Calculated properties

Mg2Ge4Te2SSe3 (space group Cm) by r2SCANh+SOC => calculated band gap 0.77 eV
GaAl2P2Sb (space group Imm2) by LDA => calculated band gap 0.67 eV
YScInGa (space group F-43m) by HSE06 => calculated band gap 0.00 eV
Ir3Si2 (space group C2/m) by LDA => calculated band gap 0.00 eV
ScHfZr3 (space group Cm), +0.8% biaxial strain in the (001) plane by GGA-PBEsol => calculated band gap 0.00 eV
BaSrLa4Zn2O10 (space group I422) by HSEsol => calculated band gap 4.64 eV
TaNbW2 (space group Imm2) by TASK => calculated band gap 0.00 eV
delafossite CuGaO2 (space group R-3m), at p = 7.5 GPa by GGA-PBEsol => calculated band gap 1.12 eV [lab value: CuGaO2 (R-3m) at ambient pressure: band gap 2.55 eV (powder, optical absorption)]
ScBiS2 (space group C2/c), uniaxial [010] strain of -1.6% by HSE06 => calculated band gap 0.00 eV
HfZr3Br8 (space group R3m) by rVV10 => calculated band gap 0.57 eV
Al5AsSb4 (space group Imm2), at p = 1 GPa by DD-r2SCANH => calculated band gap 1.62 eV
LaPdSi (space group I4_1md) by HSE06 => calculated band gap 0.00 eV
zinc-blende MgTe, uniaxial [110] strain of +2% by TASK => calculated band gap 4.28 eV [lab value: unstrained MgTe (F-43m): band gap 3.6 eV]
Sb4Se3 (space group R-3m), uniaxial [1-100] strain of +1% by r²SCAN => calculated band gap 0.00 eV
Li2MgZnN2 (space group R3m), +4.5% shear deformation between [11-20] and [1-100] by DSH => calculated band gap 3.07 eV
TaRuRhGa (space group F-43m), with the lattice vectors of ZrRuRhGa by WC => calculated band gap 0.00 eV
Al3NP2 (space group P6_3mc), at p = 7.5 GPa by HSE06 => calculated band gap 0.96 eV
RbMgN3O6 (space group R3) by r2SCAN+D3(BJ)-ATM => calculated band gap 3.13 eV
ScNb4Cu (space group P4/mmm), with the lattice vectors of ScZr4Cu by HSE06 => calculated band gap 0.00 eV
Cu3NbSeTe3 (space group R3m) by HSE06 => calculated band gap 1.52 eV
PdAl (space group R-3m) by HSE06 => calculated band gap 0.00 eV
GeSi3 (space group Pmmn) by MS2 => calculated band gap 0.98 eV
Sn2CN4 (space group Aea2), uniaxial ε_[001] = +2.4%, ε_⊥ = 0 by BLYP => calculated band gap 1.24 eV
Sc2NbZn (space group P4/mmm), with the lattice vectors of Sc2ZrZn by mBEEF => calculated band gap 0.00 eV